## B1 TaC, P = 8 GPa
LDA results
density of states within about 0.2 eV of the Fermi level: 0.294 states/eV per atom
mean Fermi velocity: 10.12 10⁵ m/s

## SrSnGe (P-6m2, #187), fixed SrAlGe cell
PBEsol results
density of states within about 0.2 eV of the Fermi level: 0.548 states/eV per atom
mean Fermi velocity: 6.392 10⁵ m/s
Drude plasma energy (mean over directions): 5.521 eV
Drude plasma energy (in the basal plane): 6.300 eV
Drude plasma energy (along c): 3.474 eV
resistivity times mean free path, ρλ (mean over directions): 12.48 10⁻¹⁶ Ω m²

## fluorite-type CuAl2
PBEsol results
density of states within about 0.2 eV of the Fermi level: 0.276 states/eV per atom
mean Fermi velocity: 11.48 10⁵ m/s
shear modulus (Hill average): 60.00 GPa
Young's modulus (Hill average): 151.5 GPa
elastic constant C11: 174.5 GPa
elastic constant C12: 72.24 GPa
measured: CuAl2 (I4/mcm): shear modulus 41.4 GPa (4.2 K, ultrasonic pulse-echo); CuAl2 (body-centred tetragonal, I4/mcm): Young's modulus 105 GPa

## delta′-NbN (P63/mmc)
SCAN results
density of states within about 0.2 eV of the Fermi level: 0.187 states/eV per atom
mean Fermi velocity: 4.412 10⁵ m/s

## AgCuSn2 (P3m1, #156)
PBE results
density of states within about 0.2 eV of the Fermi level: 0.437 states/eV per atom

## Zr2Ni (I4/mcm, #140)
LDA results
density of states within about 0.2 eV of the Fermi level: 0.977 states/eV per atom

## KSn (Cmcm)
LDA results
density of states within about 0.2 eV of the Fermi level: 0.464 states/eV per atom

## Tl (P63/mmc)
LDA results
density of states within about 0.2 eV of the Fermi level: 0.402 states/eV per atom
mean Fermi velocity: 11.88 10⁵ m/s